1. KIF6 (space group R-3): rMS-RPBEl (remark: doubtful: this method may have relaxed the cell to another structure than the given one) V/N 20.3 Å^3/atom
2. InCu₅ (space group C2/m, #12): r2SCAN meta-GGA (remark: without LO-TO splitting) highest Γ-point phonon frequency 233 cm^-1
3. NaBO2 (space group C2/c): r²SCAN+D3(BJ) electron band mass 0.56 m₀
4. CsCaP (space group P-62m): r2SCAN meta-GGA density 3.402 g/cc, nearest-neighbor distance averaged over all atoms 3.300 angstrom, cell parameter a 8.656 angstrom, unit cell dimension c 4.602 angstrom, avg. NN distance at the Cs site (12 neighbors) 3.623 angstrom
5. rock-salt GaN (space group Fm3̄m, #225), +1.5% biaxial strain in the (110) plane: GGA-PBEsol wavenumber of the lowest-lying optical phonon at the Brillouin zone centre (negative if imaginary) 161.0 cm^-1
6. Bi₂Au₂Rb₃Cs (space group Pm, #6): HSEsol calculated bandgap 1.21 eV
7. SnScO₂ (space group R3̄m, #166): HISS+SOC mean density of states in a window of roughly ±0.2 eV centred on EF 0.101 states/eV per atom
8. Hg₅Mg₂S₇ (space group R3m, #160): MACE-MPA-0 (machine-learned potential) Voigt–Reuss–Hill shear modulus 15.84 GPa, polycrystalline Young's modulus (Hill) 43.03 GPa, elastic tensor component C11 79.11 GPa, elastic tensor component C12 40.45 GPa, elastic tensor component C13 33.78 GPa, elastic tensor component C33 81.38 GPa
9. Au2MgSiTe4 (space group I-4): GGA-PBEsol (remark: without LO-TO splitting) highest Γ-point phonon frequency 326 cm^-1
10. Cd₂SiO₄ (space group C2/m, #12): HISS+SOC calculated bandgap 3.49 eV
11. Ni3In2Sn (space group P6/mmm): SevenNet-0 (machine-learned potential) bulk modulus B 113 GPa
12. SnGaMn (space group I4mm, #107), +1% biaxial strain in the (001) plane: HISS mean density of states in a window of roughly ±0.4 eV centred on EF 0.367 states/eV per atom, maximum site-projected spin moment 4.601 μ_B
13. RbKCs₂Te₂ (space group P4̄m2, #115): PBEsol+D3(BJ) electron band mass 0.31 m₀
14. Hf2GeN (space group P63/mmc), -2.4% biaxial strain in the (0001) plane: SevenNet-l3i5 (machine-learned potential) wavenumber of the lowest-lying optical phonon at the Brillouin zone centre (negative if imaginary) 47.25 cm^-1
15. MoW₃Si₂C₆ (space group P3m1, #156): PBEsol+SOC calculated bandgap 0.00 eV
16. InNaCs₂I₄ (space group P2/m, #10): r2SCAN meta-GGA cell parameter a 8.882 angstrom, lattice parameter b 5.086 angstrom, unit cell dimension c 8.965 angstrom, density 3.948 g/cc, nearest-neighbor distance averaged over all atoms 3.507 angstrom, cell angle beta (conventional cell) 108.8 °
17. FeAlO₃ (space group Amm2, #38): r2SCAN meta-GGA (remark: not the ground state) maximum site-projected spin moment 3.887 μ_B
18. Sr₂SiGeO₆ (space group Fm3̄m, #225): GGA-PBEsol V/N 10.3 Å^3/atom
19. Cs2SnCl2I2 (space group I4/mmm): PET-OMAD-S+D3(BJ) (machine-learned potential) V/N 38.7 Å^3/atom
20. Sr₂TeI₂ (space group P3̄m1, #164), +1% biaxial strain in the (0001) plane: DFT-LDA V/N 39.3 Å^3/atom
21. hcp Hf: optB88-vdW calculated bandgap 0.00 eV; vs measured: band gap = 0 eV (a metal, no gap)
22. Al₅Mo₃ (space group Cmmm, #65): GGA-PBEsol E_form -0.15 eV/atom
23. PbRuF6 (space group R-3): r2SCAN meta-GGA V/N 15.8 Å^3/atom
24. ZnPdRhAg (space group F4̄3m, #216): PET-MAD-S 1.6 (machine-learned potential) (remark: without LO-TO splitting) highest Γ-point phonon frequency 204 cm^-1